Cd6S2SeTe3 [Cm] by hybrid DFT (HSE06) -> computed max. energy gap near EF 1.366 eV, computed highest occupied to lowest unoccupied eigenvalue gap 1.366 eV
Na2PdCl6, neutral Na-on-Pd antisite in a sheet, 36-atom cell by optB86b-vdW -> work function Φ 7.80 eV
Ni5Si3 [No. 193], neutral Ni monovacancy (5-fold site), 32-atom cell by DFT (r2SCAN) (remark: doubtful: the average over energy may be far from the value at the Fermi level itself, and can even change the other way) -> electronic DOS in a window of about ±0.4 eV centered on the Fermi energy 0.360 states/eV per atom
Hf3TiIn2Al2 [No. 107] by DFT (r2SCAN) -> volume per atom 19.3 Å^3/atom
Sn3Ge2Se10 [No. 164], Pb replacing Sn (site 2 of 2), 1 in 9 by SCAN+rVV10 -> electronic DOS in a window of about ±0.4 eV centered on the Fermi energy 0.345 states/eV per atom
WPt6Zn [No. 123], neutral Pt monovacancy (next to 8 Pt, 2 W and 2 Zn), 32-atom cell, from the pure elements by DFT (r2SCAN) -> E_f 1.53 eV
Hf3NbAl2C2 [P3m1] by DFT (PBEsol) -> E_f -0.70 eV/atom
Ga2Al3BN6 [No. 146], Hg replacing Ga (site 2 of 2), 1 in 8 by DFT (LDA) (remark: doubtful: it includes the strain energy of another functional's geometry) -> substitution energy 5.08 eV
PdAg5(010) surface [No. 65], 12.0 Å film by r2SCAN+SOC -> γ_surf 1.02 J/m²
FeCo4 [No. 87] by PET-OMat-S (machine-learned potential) -> volume per atom 11.2 Å^3/atom
wurtzite InP [No. 186], Hg replacing In, 1 in 24 by hybrid DFT (HSE06) -> computed max. energy gap near EF 1.308 eV, computed highest occupied to lowest unoccupied eigenvalue gap 0.000 eV [observed: InP (P63mc): band gap = 1.42 eV (nanostructure, 300 K, photoluminescence)]
Pd5SnSe [No. 123], Ge replacing Sn, 1 in 4 by DFT (PBEsol) -> electronic DOS in a window of about ±0.4 eV centered on the Fermi energy 0.588 states/eV per atom